Simulation summary

Task: estimate the DFT (r2SCAN) result for Si-site Al (AlSi) (site 3 of 3) in ordered Sn₀.₁₈₇₅Si₀.₃₁₂₅Ge₀.₅ (I4̄) (1 in every 10 substituted).
Answer: unit-cell parameter a 5.774 Å, lattice parameter c 22.99 Å, doped-site bond distance d_avg, averaged over the 4 nearest neighbours 2.482 Å and change in average atomic volume 0.746 %

Task: estimate the DFT (PBEsol) result for neutral O at an interstitial site (Oᵢ) in CHf₂Rh₆ (Fm3̄m) (pure-element reservoirs, 36-atom supercell).
Answer: formation energy E_f 0.3 eV

Task: estimate the DFT (PBEsol) result for Pb-site Ga (GaPb) (site 2 of 2) in Pb₆S₅ (C2/m) (1 in every 18 substituted).
Answer: density of states within about 0.4 eV of the Fermi energy 0.224 states/eV per atom

Task: estimate the HISS result for Be₃Mn₄O₁₂SeSi₃ (P4̄3n) (remark: not the ground state).
Answer: computed E_gap 4.7 eV

Q: What does PBEsol+DMFT give for Nb-site Ta (TaNb) in GeMn₃Nb₂ (P6₃/mmc) (1 in every 12 substituted)?
A: The highest long-lived on-site d-electron moment in the paramagnetic (PM) phase is 1.322 μB and the maximum short-time (τ = 0) d-shell moment is 2.376 μB.

Experiment gives AuZr3 (Pm-3n) a = 5.486 Å (diffraction).
Task: estimate the DFT (r2SCAN) result for A15 AuZr₃.
Answer: unit-cell parameter a 5.508 Å

Q: What does DFT (r2SCAN) give for Ge-site Mo (MoGe) in rhombohedral GeTe (1 in every 16 substituted)?
A: The total magnetization of the cell is 4 μB and the largest on-site spin moment is 2.992 μB.

Task: estimate the optB88-vdW result for Mo substituting for Hf (13-fold site) in Hf6CoGa2 (P-62m) (16.7% Mo).
Answer: density of states within about 0.4 eV of the Fermi energy 0.944 states/eV per atom

Q: What does LDA+U give for the (0001) surface of PuCl3 (P63/m) (4.2 Å film) (remark: doubtful)?
A: The WF is 6.1 eV.

Q: What does MACE-MPA-0 (machine-learned potential) give for CrTi₅ (Cmmm)?
A: The B0 is 126 GPa.

Task: estimate the hybrid DFT (HSE06) result for GeMgYb (Pnma).
Answer: density of states within about 0.4 eV of the Fermi energy 0.101 states/eV per atom

Task: estimate the DFT (PBEsol) result for the (110) surface of AgCl₆Cs₂Fe (Fm3̄m) (slab thickness = 10.7 Å) (remark: not the ground state).
Answer: WF 5.6 eV

Task: estimate the hybrid DFT (HSE06) result for the (100) surface of Al₃CuRu₂ (P4/nmm) (slab thickness = 6.3 Å).
Answer: computed E_gap 0.0 eV

Task: estimate the hybrid DFT (HSE06) result for the (100) surface of AlO₃V (P2₁/m) (slab thickness = 14.7 Å) (remark: not the ground state).
Answer: ionization potential 6.2 eV

Task: estimate the optB86b-vdW result for Cr₃Rh₅ (Amm2) (remark: doubtful: it includes the strain energy of another functional's geometry).
Answer: E_form 0.0 eV per atom

Task: estimate the hybrid DFT (HSE06) result for the (112̄0) surface of BeCd₂S₄Zn (R3m) (slab thickness = 5.8 Å).
Answer: surface energy per unit area 0.3 J/m²

Q: What does MACE-MPA-0 (machine-learned potential) give for Ge₅S₂SeTe₂ (Cm)?
A: The modulus of rigidity (Hill average) is 15.53 GPa, the E_VRH is 40.30 GPa, the polycrystalline Poisson's ratio ν (Hill average) is 0.297, the isotropic aggregate VP is 3.266 km/s, the shear sound speed (polycrystalline) is 1.755 km/s and the Debye temperature from elastic constants is 199.3 K.

Q: What does HISS give for Mg2Ta2Ir3 (R-3m)?
A: The density of states within about 0.4 eV of the Fermi energy is 0.264 states/eV per atom.

Task: estimate the vdW-DF3-opt2 result for a 2D form of N₃W₂ (P6₃/mmc) (number of layers: 1).
Answer: cleavage energy 0.5 J/m²

Task: estimate the DFT-LDA result for Ag₂Mg₂Sn₂Sr (R3̄m) (remark: doubtful: it includes the strain energy of another functional's geometry).
Answer: E_form -0.4 eV per atom

Q: What does hybrid DFT (HSE06) give for the (100) surface of PtRh₂ (I4/mmm) (slab thickness = 8.1 Å)?
A: The density of states within about 0.2 eV of the Fermi energy is 1.078 states/eV per atom.

Task: estimate the SevenNet-0 (machine-learned potential) result for a neutral O interstitial (Oᵢ) in CIn₂OY₆ (Fm3̄m) (pure-element reservoirs, 30-atom supercell).
Answer: formation energy E_f -4.5 eV

Task: estimate the DFT (PBEsol) result for a neutral vacancy on the N sublattice (VN) (site 4 of 5) in GaIn₅N₅Sb (P3m1) (pure-element reservoirs, 36-atom supercell).
Answer: formation energy E_f 1.6 eV

Q: What does rev-vdW-DF2 give for B-site Se (SeB) in B₂Ta₃ (P4/mbm) (1 in every 12 substituted) (remark: doubtful: it includes the strain energy of another functional's geometry)?
A: The substitution energy is 2.5 eV.

Q: What does DFT (r2SCAN) give for PuCo2 (Fd-3m)?
A: The density of states within about 0.4 eV of the Fermi energy is 2.131 states/eV per atom, the spin polarization near the Fermi level is 36.32 % and the largest on-site spin moment is 4.462 μB.

Task: estimate the DFT (PBEsol) result for AuIr₁₃Rh₂ (Pmma) (middle dopant–dopant configuration).
Answer: density of states within about 0.4 eV of the Fermi energy 0.963 states/eV per atom

Q: What does DFT (r2SCAN) give for In₄MgMnSSe₇ (Cm)?
A: The net spin moment is 0.4 μB/atom.

Task: estimate the r²SCAN+rVV10 result for the (101) surface of Au₂BiY₂ (P4/mbm) (slab thickness = 10.3 Å).
Answer: WF 3.4 eV

Task: estimate the r²SCAN+SOC result for a neutral vacancy on the C sublattice (VC) (site 3 of 5) in C₅NbSi₃W (P3m1) (pure-element reservoirs, 40-atom supercell) (remark: doubtful: it includes the strain energy of another functional's geometry).
Answer: formation energy E_f 3.6 eV

Task: estimate the DFT (r2SCAN) result for the (110) surface of TaN (I41md) (13.3 Å film).
Answer: ionization potential 3.2 eV

Task: estimate the DFT-LDA result for the (110) surface of SbSc₂Te (P4/mmm) (slab thickness = 5.8 Å) (remark: doubtful).
Answer: WF 4.2 eV

Task: estimate the hybrid DFT (HSE06) result for Al-site Si (SiAl) in AlO₆Pb₂Ta (R3̄) (1 in every 4 substituted).
Answer: computed max. energy gap near EF 3.728 eV and computed electronic gap between occupied and empty levels 0.000 eV